First-principles data

1. matlockite (PbFCl) (space group No. 129), at 1 GPa: DFT-r2SCAN volume change -1.695 %
2. WHfCSi (space group No. 160), -1% biaxial strain in the (0001) plane: DFT-PBEsol a-axis length 3.162 Å, c 19.26 Å, density 12.02 g/cm³, average nearest-neighbour interatomic distance 2.274 Å, smallest first-neighbour distance of tungsten 2.127 Å, largest W–ligand distance in the first coordination shell 2.127 Å
3. hcp Co (space group P63/mmc): DFT-PBE electronic density of states near the Fermi level (within about 0.2 eV) 0.894 states/eV per atom, spin polarization near EF -65.74 %, max. atomic spin moment ms 1.591 μ_B [measured: ordered moment 1.71 μB (powder, for Co)]
4. TiVO4 (space group I-4m2), +1.2% biaxial strain in the (001) plane: DFT-r2SCAN net magnetization 0.17 μB per atom
5. WMnCo₂P₂ (tungsten manganese cobalt phosphide) (space group No. 31), +2% biaxial strain in the (100) plane: DFT-PBEsol a-axis length 3.459 Å, b-axis lattice constant 5.915 Å, c 6.798 Å, density 9.995 g/cm³, average nearest-neighbour interatomic distance 2.290 Å, smallest first-neighbour distance of cobalt 2.202 Å
6. B20 ruthenium monosilicide: DFT-HSE06 (remark: doubtful: the step to a band edge, which was taken from another method's bands, may not hold here) computed energy gap 0.59 eV [measured: band gap 0.31 eV (activated resistivity)]
7. AuHO₂, 2D sheet, +1.5% uniaxial strain along a shortest lattice vector: DFT-PBE b-axis lattice constant 4.564 Å, thickness t measured between outermost atomic centres 1.109 Å, smallest first-neighbour distance of hydrogen 1.070 Å, largest H–ligand distance in the first coordination shell 1.070 Å, in-plane lateral strain -0.512 %
8. Ta4Ru2N3 (space group C2/m), -0.75% biaxial strain in the (001) plane: MACE-MPA-0 (machine-learned potential) volume 12.6 Å3/atom
9. NiAuSn8 (space group C222), +1% biaxial strain in the (001) plane: optB88-vdW electronic density of states near the Fermi level (within about 0.2 eV) 0.402 states/eV per atom
10. CdHgSTe (space group No. 115): DFT-PBE C44 16.55 GPa, VRH Poisson's ratio 0.355, longitudinal acoustic velocity (polycrystalline average) 3.074 km/s, S-wave velocity of the polycrystalline material 1.456 km/s, Debye characteristic temperature from elastic data 154.8 K
11. brucite-type H₂NiO₂: rev-vdW-DF2 (remark: without LO-TO splitting) highest Γ-point phonon frequency 3596 1/cm [measured: highest zone-centre phonon 3634 cm⁻¹ (powder, FTIR spectroscopy)]
12. Cd₄SSe₂Te (space group No. 99): PW91 electronic density of states near the Fermi level (within about 0.2 eV) 0.166 states/eV per atom
13. ScGaO₃ (scandium gallium oxide) (space group No. 185): DFT-r2SCAN C44 119.2 GPa, VRH Poisson's ratio 0.298, longitudinal acoustic velocity (polycrystalline average) 8.030 km/s, S-wave velocity of the polycrystalline material 4.306 km/s, Debye characteristic temperature from elastic data 646.4 K
14. Ba₂OI₂ (space group No. 72), -0.75% biaxial strain in the (001) plane: PET-MAD-S 1.6 (machine-learned potential) strain energy per atom 0.645 meV per atom, average in-plane stress (tensile positive) -0.372 GPa
15. CdZnO2 (space group P3m1), -0.5% biaxial strain in the (0001) plane: DFT-r2SCAN a-axis length 3.378 Å, c 22.66 Å, density 6.224 g/cm³, average nearest-neighbour interatomic distance 2.041 Å, smallest first-neighbour distance of oxygen 1.940 Å, largest O–ligand distance in the first coordination shell 2.209 Å
16. PtTiS₂Se₂ (space group No. 156), on the lattice of SnPtS2Se2: PBE+D3(BJ) computed energy gap 0.00 eV
17. potassium aurate(III) (space group No. 63), +2% uniaxial strain along [001]: DFT-PBE computed minimum direct energy gap 1.689 eV
18. Ru₃Co intermetallic (space group No. 25): DFT (LDA) (remark: doubtful) ⟨vF⟩ 3.526 10⁵ m/s
19. GeSiO₄ (space group No. 150): PBE0 computed energy gap 6.64 eV
20. CdZnSe₂ (cadmium zinc selenide) (space group No. 160): PBE+D3(BJ) volume 25.4 Å3/atom
21. CeCdCuO4 (space group I4mm), +1.5% uniaxial strain along [110], other dimensions held: DFT-r2SCAN average nearest-neighbour interatomic distance 2.131 Å, smallest first-neighbour distance of copper 1.956 Å, largest Cu–ligand distance in the first coordination shell 1.956 Å
22. strontium zirconium oxide (space group No. 127): HSE06@PBE computed energy gap 5.15 eV
23. rutile hafnium dioxide, +1.2% biaxial strain in the (001) plane: DFT (LDA) volume 12.4 Å3/atom [measured: unstrained HfO2 (P21/c): volume 11.53 Å³/atom (diffraction)]
24. MnCoB8 (space group P2/m), +1.5% biaxial strain in the (001) plane: SevenNet-l3i5 (machine-learned potential) volume 7.5 Å3/atom